Computed values

DFT (LDA) run on L12 Ni3Mn in Pm-3m, cubic, (111) slab, 8.1 Å film finished: electron work function = 4.92 eV
optB86b-vdW run on Ni3Pd2PtIr2Si4 in Pm, monoclinic (remark: doubtful: it includes the strain energy of another functional's geometry) finished: alloy formation enthalpy from the Pm parent compounds Pt3Pd2Ni3Si4 and Ir3Pd2Ni3Si4 = -10.25 meV/atom
DFT-PBEsol run on Ga2InScO6 in P-3m1, trigonal, (10-10) slab, 8.6 Å film finished: mean distance to the closest neighbouring atom = 1.949 Å, distance between the top and bottom atomic planes of the slab = 7.983 Å, shortest interatomic distance = 1.816 Å
PET-OMat-S+D3(BJ) (machine-learned potential) run on alpha-InCuSe2, (110) slab, 6.2 Å film finished: surface energy σ = 0.54 J m-2
PBE0@PBE run on γ-Ge3N4 in Fd-3m, cubic finished: calculated largest energy gap near the Fermi level = 4.032 eV, calculated energy gap between occupied and unoccupied states = 4.032 eV
vdW-DF-C09 run on SnSSe in Cm, monoclinic finished: mean atomic volume = 24.3 Å³ per atom
DFT-PBE run on MoWSeTe3 in P3m1, trigonal, neutral Mo vacancy, 24-atom cell, from the pure elements (remark: doubtful: it includes the strain energy of another functional's geometry) finished: ΔEf = 3.63 eV
DFT-PBE run on SnPbSr2O6 in C2/m, monoclinic finished: mean atomic volume = 14.6 Å³ per atom
DFT (LDA) run on kesterite-type SnZnCu2S4, Hg-on-Zn substitution, 1 in 4 (remark: doubtful: it includes the strain energy of another functional's geometry) finished: energy of substitution = 1.08 eV
DFT (LDA) run on C15 YIr2 in Fd-3m, Cu substituting for Ir, 1 in 16 finished: D(E) averaged from about 0.4 eV below to about 0.4 eV above EF = 0.694 states/eV per atom
PBE+D3 run on Al3Ga2P2As3 in Imm2, orthorhombic, (100) slab, 5.9 Å film finished: VBM depth below vacuum = 5.12 eV
DFT-r2SCAN run on Ni3Pd2IrSi3 in Amm2, orthorhombic finished: ΔEf = -0.59 eV/atom
PET-OMat-S+D3(BJ) (machine-learned potential) run on Rb2S in Pnma, neutral H interstitial, 24-atom cell, S-rich finished: ΔEf = 1.20 eV
SCAN run on alpha-GeTe in R3m, rhombohedral, (11-20) slab, 4.2 Å film (remark: doubtful: it includes the strain energy of another functional's geometry) finished: surface energy σ = 0.24 J m-2
DFT-PBEsol run on PdNi, (110) film, about 9 Å thick ({100} on the underlying cubic axes), with Ru for the outermost Pd finished: mean distance to the closest neighbouring atom = 2.529 Å, separation of the outermost nuclei along the surface normal = 7.507 Å, minimum distance d_min from a substitution site to any atom in the rest of the slab = 2.523 Å
DFT (LDA) run on Al2Se3 in Cc, neutral He interstitial, 30-atom cell, Se-rich (remark: doubtful: it includes the strain energy of another functional's geometry) finished: ΔEf = 0.38 eV
DFT-r2SCAN run on wurtzite GaAs in P63mc, hexagonal finished: mean atomic volume = 22.7 Å³ per atom [experimental value: GaAs (F-43m): volume 22.59 Å³/atom (diffraction)]
MACE-MPA-0 (machine-learned potential) run on TaMoS2Se2 in P3m1, As substituting for S (next to 3 Mo), under -1.5% of biaxial strain in the (0001) plane, 1 in 8 (remark: doubtful: it includes the strain energy of another functional's geometry) finished: energy of substitution = 1.40 eV
DFT-r2SCAN run on Pb2Pd in I4/mcm, tetragonal, (101) slab, 4.4 Å film finished: D(E) averaged from about 0.2 eV below to about 0.2 eV above EF = 0.434 states/eV per atom
DFT-PBE run on WTaCN in Cm, monoclinic finished: D(E) averaged from about 0.4 eV below to about 0.4 eV above EF = 0.105 states/eV per atom
DFT-r2SCAN run on VHfN2 in P-6m2, hexagonal, (11-20) slab, 3.6 Å film finished: total magnetic moment per atom = 0.56 μ_B/atom
DFT (LDA) run on ScAlO3 in R3c, Ga substituting for Al, 1 in 8 finished: a = 5.044 Å, unit-cell edge length c = 13.09 Å, average bond length at the dopant site (6 nearest neighbors) = 1.968 Å, per-atom volume change ΔV/V0 = 1.193 %
HSE06@PBE run on ordered Ge0.8Si0.2 in C2/m, monoclinic, (001) slab, 8.5 Å film, hydrogen-capped finished: calculated Eg^dir = 2.178 eV [experimental value: Ge0.8Si0.2 (hexagonal (lonsdaleite, 2H) random alloy, P63/mmc): band gap 0.57 eV (nanostructure, 4 K, photoluminescence)]
DFT-PBE run on cubic SrF2, (311) slab, 13.9 Å film (remark: doubtful: it includes the strain energy of another functional's geometry) finished: surface energy σ = 0.88 J m-2 [experimental value: SrF2 (fluorite, Fm-3m): surface energy 0.42 J/m² (controlled cleavage)]